First-principles data

crystal	symmetry	system	theory	remark	maximum local spin moment [μB]	expt.
Li2MgMn3O8	No. 166	-	DFT (r2SCAN)	-	2.537	Li2MgMn3O8 (cation-ordered cubic spinel, P4332): ordered moment = 3 μB (powder, for Mn, 1.8 K, SQUID magnetisation isotherm up to 7 T)
GeSi15	Cm	neutral Si vacancy (site 7 of 15), 48-atom cell	hybrid DFT (HSE06)	-	0.211	-
TiBr3 (titanium tribromide)	-	two-dimensional structure	HSEsol	-	0.849	-
Ti2CrN3	No. 164	(10-10) facet, 7.7 Å thick film	DFT (PBEsol)	doubtful: the result may have an error that comes from the set-up or the analysis	1.572	-
CoCO3 (cobalt carbonate)	No. 167	-	DFT (PBE)	not the ground state	2.624	-
ramsdellite MnO2	Pnma	-	HSEsol	not the ground state	2.583	MnO2 (rutile, P42/mnm): ordered moment = 2.34 μB (for Mn, neutron scattering)
NaAuF4	I4/mcm	neutral F vacancy, 24-atom cell	DFT-LDA	-	0.515	-
CdCr2S4 (cadmium chromium sulfide)	No. 141	-	DFT (PBEsol)	-	2.713	CdCr2S4 (normal cubic spinel, Fd-3m): ordered moment = 3 μB (single crystal, for Cr, 2 K, SQUID magnetometry)
Al2TaNbO8	Pnc2	W substituting for Ta, 1 in 4	r2SCAN+D3(BJ)	doubtful: differences from other cells or methods may come from unequal k-meshes, smearings or other settings	0.396	-
rhombohedral chromium(III) chloride	No. 148	two-dimensional structure, N = 2 layers	optB88-vdW	-	2.939	-
SnSi4C5	Cm	neutral Si vacancy (site 3 of 4), 30-atom cell	DFT (r2SCAN)	-	0.362	-
Mg2CoO4	No. 227	-	DFT (PBE)	-	3.039	-